{"compound": "Si", "space_group": "Ia-3", "system": "at 1.5 gigapascals", "method": "r2SCAN", "remark": "without LO-TO splitting", "highest zone-center phonon frequency [cm⁻¹]": 473, "measured": "Si (diamond cubic, Fd-3m) at ambient pressure: highest zone-centre phonon = 520 cm⁻¹ (single crystal, micro-Raman)"}